DFT results

Cs3RbBr4 [Cmmm] by DD-RSH-CAM → calculated direct gap Eg,dir 7.586 eV
alpha-SnSe [Pnma], +0.8% uniaxial strain along [100] by PBEsol0 → calculated direct gap Eg,dir 1.928 eV; vs observed: unstrained SnSe (orthorhombic (GeS-type, Pnma)): smallest direct gap 1.07 eV (single crystal, 20 K, photoreflectance)